Crystal & Symmetry & Theory & Cell volume per atom [A^3/atom] & expt. \\
\hline
AgSe2NbO7 & No. 63 & PBE+D3(BJ) & 14.1 & volume 14.10 Å³/atom (293 K, diffraction) \\